- cubic perovskite calcium titanium oxide: PBEsol (remark: without LO-TO splitting) highest optical phonon frequency at Γ 586 cm-1
- PtCu3 (Pm-3m): PET-OMat-S (machine-learned potential) (remark: without LO-TO splitting) highest optical phonon frequency at Γ 225 cm-1
- B2 CdLa: PET-OMat-S (machine-learned potential) (remark: without LO-TO splitting) highest optical phonon frequency at Γ 97 cm-1
- bismuth manganite (R3, rhombohedral): PBE (remark: not the ground state; without LO-TO splitting) highest optical phonon frequency at Γ 557 cm-1; vs measured: BiMnO3 (C2/c): highest zone-centre phonon 637.4 cm⁻¹ (300 K, Raman scattering)
- scheelite-type potassium pertechnetate (I4₁/a, tetragonal), P = 3 GPa: MACE-MPA-0 (machine-learned potential) (remark: without LO-TO splitting) highest optical phonon frequency at Γ 920 cm-1
- SrMgS₂ (R3̄m, rhombohedral), +2% strain along [112̄0], no Poisson relaxation: PBE (remark: without LO-TO splitting) highest optical phonon frequency at Γ 265 cm-1
- CdZnS2 (R3m): WC (remark: without LO-TO splitting) highest optical phonon frequency at Γ 328 cm-1
- 1T-hafnium diselenide (P3̄m1, trigonal), +2% isotropic strain within the (0001) plane: PBE+D3(BJ) (remark: without LO-TO splitting) highest optical phonon frequency at Γ 210 cm-1
- BaMgGe (F4̄3m, cubic): r2SCAN (remark: without LO-TO splitting) highest optical phonon frequency at Γ 167 cm-1
- titanium orthosilicate (F4̄3m, cubic), P = 6 GPa: PBEsol (remark: without LO-TO splitting) highest optical phonon frequency at Γ 1146 cm-1
- magnesium plumbide (Fm3̄m, cubic): PBE+D3(BJ) (remark: without LO-TO splitting) highest optical phonon frequency at Γ 207 cm-1
- fct iron platinum: EAM (force field) (remark: without LO-TO splitting) highest optical phonon frequency at Γ 232 cm-1
- Co₂AgSn (Fm3̄m, cubic): PET-OMat-S (machine-learned potential) (remark: not the ground state; without LO-TO splitting) highest optical phonon frequency at Γ 216 cm-1
- MoAg (P6̄m2, hexagonal): MACE-MPA-0 (machine-learned potential) (remark: without LO-TO splitting) highest optical phonon frequency at Γ 155 cm-1
- bismuth telluride iodide, nanosheet, in-plane strain: -1%, biaxial: BLYP (remark: without LO-TO splitting) highest optical phonon frequency at Γ 146 cm-1
- Ir₃Pb (Pm3̄m, cubic): PBEsol (remark: without LO-TO splitting) highest optical phonon frequency at Γ 173 cm-1
- Ir₂Pd (I4/mmm, tetragonal), uniaxially strained by -1.5% along [001]: PBE (remark: without LO-TO splitting) highest optical phonon frequency at Γ 191 cm-1
- Ta2AsP (P-6m2): PBEsol (remark: without LO-TO splitting) highest optical phonon frequency at Γ 381 cm-1
- cubic BaTiO3 (Pm-3m), -1.6% biaxial strain in the (001) plane: rigid-ion Morse (force field) (remark: without LO-TO splitting) highest optical phonon frequency at Γ 663 cm-1; vs measured: unstrained BaTiO3 (P4mm): highest zone-centre phonon 515 cm⁻¹ (single crystal, Raman)
- GeSi3 (R3m), +1.5% biaxial strain in the (0001) plane: GFN1-xTB (tight binding) (remark: without LO-TO splitting) highest optical phonon frequency at Γ 418 cm-1; vs measured: Si0.75Ge0.25 (diamond-type random alloy, Fd-3m): highest zone-centre phonon 502 cm⁻¹ (film, 300 K, Raman scattering)
- PtPdNi₂ (P4mm, tetragonal): EAM (force field) (remark: without LO-TO splitting) highest optical phonon frequency at Γ 271 cm-1
- cinnabar-type HgSe (P3221), +1.5% biaxial strain in the (0001) plane: PET-MAD-S 1.6+D3(BJ) (machine-learned potential) (remark: without LO-TO splitting) highest optical phonon frequency at Γ 227 cm-1; vs measured: unstrained HgSe (F-43m): highest zone-centre phonon 133 cm⁻¹ (90 K, Raman scattering)
- TlAlTe2 (I4/mcm): PBEsol (remark: without LO-TO splitting) highest optical phonon frequency at Γ 331 cm-1
- wurtzite indium(III) nitride: PW91 (remark: without LO-TO splitting) highest optical phonon frequency at Γ 541 cm-1; vs measured: InN (F-43m): highest zone-centre phonon 457 cm⁻¹ (film, Raman scattering)